Simulation summary

Formula & Symmetry & Case & experiment & Theory & Remark & Result \\
\hline
LiSr₂AgP₂ & P6̄m2, #187 & - & - & AM05 & - & volume 22 Å³ per atom \\
GaAlAs₂ & P3m1, #156 & - & - & rSCAN & - & formation energy -0.5 eV per atom \\
C₂₀H₈S₂ & P2₁/c, #14 & pressure: 3 GPa & - & r2SCAN+D3(BJ)-ATM & - & electron effective mass 3.24 electron masses \\
Ce₃Pt₄Ge₂Si₂ & Immm, #71 & pressure: 1.5 GPa & - & DFT-PBEsol & - & longest distance from Ge to its first shell of neighbours 2.458 Å; change in volume -1.138 % \\
Ni & Pm-3n & - & Ni (Fm-3m): saturation moment per atom = 0.62 μB (experimental value quoted from the CRC Handbook) & r2SCAN-L & - & magnetic moment 0.6 μB per atom \\
zinc-blende ZnSe & F4̄3m, #216 & - & band gap = 2.58 eV (sphalerite, at Γ) & DD-r2SCANH & - & theoretical band gap 2.6 eV \\
FeSnPb₂O₆ & R3̄, #148 & R3̄ ordered phase, 100% dissimilar pairs & - & r2SCAN+rVV10 & - & magnetic moment 0.4 μB per atom \\
YbFe₂Ge₂ & I4/mmm, #139 & spin-restricted & - & DFT-r2SCAN & doubtful & volume 16 Å³ per atom \\